Calculated properties

| crystal | symmetry | case | functional | remark | result | measured |
|---|---|---|---|---|---|---|
| In$_{2}$Ga$_{2}$AlP$_{5}$ | R3m, rhombohedral | - | SCAN | - | formation energy -0.43 eV atom⁻¹ | - |
| K$_{3}$PdMnO$_{4}$ | Cmcm, orthorhombic | - | PBE+U | - | cell parameter a 6.271 angstrom; b-axis length 9.357 angstrom; c lattice constant 11.26 angstrom | - |
| RbBiS2 | R-3m | - | SCAN | - | electron band mass 0.25 m_0 | - |
| GaFeO3 | R32 | +1.2% biaxial strain in the (11-20) plane | PBE | not the ground state | cell parameter a 5.142 angstrom; c lattice constant 13.91 angstrom; mass per unit volume 5.491 g/cc; average nearest-neighbor distance ⟨d$_{NN}$⟩ 1.967 angstrom; minimum first-shell distance around Ga 1.951 angstrom; distance from gallium to the furthest atom in its first coordination sphere 2.142 angstrom | unstrained GaFeO3 (orthorhombic, Pna21): density 5.53 g/cm³ (single crystal, X-ray density, Ga(2-x)Fe(x)O3 with x near 1, X-ray diffraction) |
| In2AlAsSb2 | P3m1 | at 2 GPa | PBEsol | - | volume 29.5 Å3/atom | - |
| GeSi$_{2}$ | Imma, orthorhombic | at a pressure of 6 GPa | r²SCAN | - | lowest optical phonon frequency at Γ (imaginary shown as negative) 99.65 1/cm | - |
| KInP$_{2}$S$_{7}$ | C2, monoclinic | - | PBEsol | - | cell parameter a 8.757 angstrom; b-axis length 9.977 angstrom; c lattice constant 6.314 angstrom; mass per unit volume 2.688 g/cc; average nearest-neighbor distance ⟨d$_{NN}$⟩ 2.204 angstrom; ∠(a, c) of the conventional cell 99.56 degrees | a = 8.751, b = 9.969, c = 6.315 Å (X-ray diffraction on a twinned crystal, on the paper's own axes); KInP2S7 (phase not stated): density 2.686 g/cm³ (single crystal, calculated from X-ray cell) |
| cuprite (cuprous oxide) | - | +2.4% equibiaxial strain in (110), other strain components zero | GW (G₀W₀@LDA) | - | theoretical bandgap 1.28 eV | unstrained Cu2O (Pn-3m): band gap 2.0 eV (bulk) |
| pyrite-type ruthenium disulfide | - | uniaxial strain ∥ [111]: -1.5% | PBE | - | electron band mass 0.36 m_0 | - |
| half-Heusler yttrium platinum bismuthide | - | - | PBE | - | cell parameter a 6.745 angstrom; mass per unit volume 10.67 g/cc; average nearest-neighbor distance ⟨d$_{NN}$⟩ 2.921 angstrom | a = 6.65 Å (half-Heusler, powder X-ray diffraction) |
| SiH | P-3m1, trigonal | ε$_{biax}$ = -1% in the (0001) plane | r2SCAN+D3(BJ) | doubtful | c lattice constant 4.989 angstrom | unstrained SiH (P-3m1): a = 3.83, c = 5.4 Å (diffraction) |
| WO3 | P4/nmm | - | PET-MAD-S 1.6 (machine-learned potential) | - | G$_{VRH}$ 85.64 GPa; Hill-averaged Young's modulus 215.0 GPa; C$_{11}$ 308.7 GPa; C$_{12}$ 168.6 GPa; C$_{13}$ 82.67 GPa; C$_{33}$ 156.9 GPa | - |
| CdHgS2 | Ima2 | - | Stillinger-Weber (force field) | - | ΔE relative to the R3m configuration -0.010 meV atom⁻¹ | - |
| spinel cobalt(II,III) oxide | - | uniaxial strain ∥ [001]: +1.5% | RPBE | doubtful | theoretical bandgap 0.00 eV | - |
| Mn$_{3}$TlTe$_{3}$ | P6$_{3}$/m, hexagonal | - | PBEsol | - | theoretical bandgap 0.00 eV | - |
| InGa$_{2}$PAs$_{2}$ | P3m1, trigonal | +3% strain along the [11-20] axis, no transverse cell relaxation | PET-OMat-S (machine-learned potential) | - | strain energy 6.768 meV atom⁻¹; longitudinal stress in uniaxial tension (+) or compression (−) 2.884 GPa | - |